Computed values

crystal & symmetry & system & method & remark & result & measured \\
\hline
D022 niobium trialuminide & - & uniaxial [001] strain of +3.6% & PW91 & - & atomic volume 17 Å^3/atom & - \\
ZnMg₃Se₄ & R3̄m & - & DFT (PBE) & - & theoretical band gap Eg 0.9 eV & - \\
GeSb₂Se₄ & R3̄m & - & DFT-LDA & - & atomic volume 23 Å^3/atom & - \\
HfAl₂SrO₆ & Imm2 & biaxially strained by +1.6% in the (001) plane, cell otherwise fixed & DFT (PBE) & - & ⟨dNN⟩ 1.982 Å; shortest Sr nearest-neighbour distance 2.329 Å; longest Sr–neighbour distance in the first coordination sphere 2.536 Å & - \\
CoCl2 & C2/m & - & rev-vdW-DF2 & not the ground state & atomic volume 20 Å^3/atom & CoCl2 (R-3m): volume 21.09 Å³/atom (diffraction) \\
Zr₂CN & C2/m & +1.2% isotropic strain within the (001) plane & AM05 & - & average DOS within approximately ±0.2 eV of the Fermi level 0.261 states/eV per atom; strain energy 6.031 meV per atom; average in-plane normal stress (+ tensile, − compressive) 6.404 GPa & - \\
TaScC₂ & P6₃/mmc & -1% isotropic strain within the (112̄0) plane & DFT (PBE) & - & strain along the (112̄0) plane normal 0.629 % & - \\
KF & Fm-3m & - & SevenNet-0 (machine-learned potential) & - & bulk modulus 25 GPa & bulk modulus 29.3 GPa (carobbiite, static compression) \\
Fe₈NbHf₃ & P3m1 & - & SCAN & doubtful: it includes the strain energy of another functional's geometry & formation energy from the elements -0.2 eV per atom & - \\
Sn₂Ge₃ & Cm & +2.25% isotropic strain within the (001) plane & PET-MAD-S 1.6 (machine-learned potential) & - & strain energy 7.740 meV per atom; average in-plane normal stress (+ tensile, − compressive) 1.951 GPa & - \\
thenardite (Na2SO4) & Fddd & +3% biaxial strain in the (001) plane & HSE06@PBE & - & theoretical band gap Eg 6.9 eV & - \\
perovskite barium zirconium trisulfide & Pnma & +1.5% isotropic strain within the (010) plane & DFT (PBE) & - & theoretical band gap Eg 1.0 eV & unstrained BaZrS3 (Pnma): band gap 1.92 eV (single crystal, 295 K, band-to-band photoluminescence) \\
InAl5N6 & Cm & +2.4% biaxial strain in the (100) plane & CHGNet 0.3.0 (machine-learned potential) & - & atomic volume 12 Å^3/atom & - \\
CdZnSSe & R3m & - & PW91 & - & atomic volume 25 Å^3/atom & - \\
wurtzite InSb & P63mc & -0.5% biaxial strain in the (11-20) plane & PBE+D3(BJ) & - & atomic volume 35 Å^3/atom & unstrained InSb (F-43m): volume 33.98 Å³/atom (diffraction) \\
AlIn₂Co₂ & Cmce & - & DFT (PBE) & - & largest on-site spin moment 1.010 μB & - \\
Hf3ZrN4 & C2/m & +2% uniaxial strain along [001], other dimensions held & DFT (PBEsol) & - & theoretical band gap Eg 0.0 eV & - \\
Nb₂Ta₂HfSi₅ & R3m & - & SevenNet-0 (machine-learned potential) & doubtful: it relaxed to a cell whose proportions differ from the given one's by over 8% & isotropic shear modulus μ (Hill approximation) 33.83 GPa; Hill-averaged Young's modulus 94.17 GPa; elastic constant C11 197.7 GPa; elastic constant C12 94.77 GPa; elastic constant C13 140.9 GPa; elastic constant C33 156.3 GPa & - \\
SnGeS₂Se₂ & - & sheet & hybrid DFT (HSE06) & doubtful & ionisation energy 6.7 eV & - \\
ZrSiO₄ (zirconium(IV) silicate) & Fmmm & - & DFT (PBEsol) & - & formation energy from the elements -3.0 eV per atom & ZrSiO4 (zircon, I41/amd): formation enthalpy -2031.5 kJ/mol (298 K) \\
TaWSe₂Te₂ & P6̄m2 & uniaxial [11̄00] strain of +0.8% & optB86b-vdW & - & atomic volume 24 Å^3/atom & - \\
Cu₃Pt & C2/m & - & DFT (r2SCAN) & - & theoretical band gap Eg 0.0 eV & Cu3Pt (disordered fcc (A1), Fm-3m): band gap 0 eV (metallic, no gap) \\
InN (indium mononitride) & - & +2.4% isotropic strain within the (0001) plane & HSE03 & doubtful: the step to a band edge, which was taken from another method's bands, may not hold here & theoretical band gap Eg 0.2 eV & unstrained InN (P63mc): band gap 0.7 eV (photoluminescence) \\
AlAuF₄ & Cmmm & - & PBE+D3(BJ) & doubtful & orientationally averaged effective hole mass (harmonic average) 1.831 m_e & - \\